formula  space group  case  functional  remark  result  measured
WMoS$_3$Se  P3m1, no. 156  +2.4% uniaxial strain along [0001]  GFN1-xTB (tight binding)  doubtful: it relaxed to a cell whose proportions differ from the given one's by over 8%  energy relative to the unstrained cell 2.391 meV/atom; uniaxial stress, positive in tension 1.673 GPa  -
ScInAl2N4  R-3m  at 7.5 GPa  r²SCAN  -  lowest optical phonon at the zone centre (negative if imaginary) 127.2 cm⁻¹; lattice thermal conductivity across the c axis at 300 K 18.66 W/(m K)  -
cubic perovskite BaNbO$_3$  -  -  LDA (VWN)  -  density of states within about 0.2 eV of the Fermi level 0.241 states/eV per atom  -
Ta$_2$W$_3$Mo  Amm2, no. 38  -  r²SCAN  -  formation energy -0.12 eV/atom  -
PbGe$_5$Si$_2$  P3m1, no. 156  -  PET-OMat-S (machine-learned potential)  -  bulk modulus 53 GPa  -
Sr$_2$NbO$_4$  I4/mmm, no. 139  at 20 GPa  MACE-MPA-0 (machine-learned potential)  without LO-TO splitting  highest zone-center phonon 761 cm-1  -
HgTe  F-43m  at 6 GPa  PET-OMat-S (machine-learned potential)  -  volume 32.5 Å³/atom  HgTe (F-43m) at ambient pressure: volume 33.85 Å³/atom (diffraction)
AlCoRhNi  Pmmm, no. 47  -  GGA-PBEsol  -  density 8.617 g/cm³; mean distance to the nearest neighbour 2.528 Å; mean distance from Co to its 12 nearest neighbours 2.566 Å; mean distance from Rh to its 12 nearest neighbours 2.566 Å  -
Sc$_6$InN$_7$  Immm, no. 71  -  HISS  -  calculated smallest direct gap 2.120 eV; hole mass (harmonic mean over directions) 0.461 m_e  -
YScIn  P4/nmm, no. 129  -  GGA-PBEsol  -  lowest optical phonon at the zone centre (negative if imaginary) 66.88 cm⁻¹; resistivity from phonons at 300 K (in the basal plane) 128.5 μΩ cm; resistivity from phonons at 300 K (along c) 231.0 μΩ cm; electron-phonon coupling constant λ 0.718; electrons' mean free path at 300 K 1.762 nm  -
Ti$_4$TaRh$_3$  P4/mmm, no. 123  on the lattice of Ti4TaCu3  GGA-PBEsol  -  lowest optical phonon at the zone centre (negative if imaginary) 53.55 cm⁻¹  -
Sb$_2$S$_2$Se  R$\bar{3}$m, no. 166  -  HSE12  -  calculated smallest direct gap 1.029 eV  Sb2S2Se (alloy, Pnma): band gap 1.42 eV (film, optical transmission)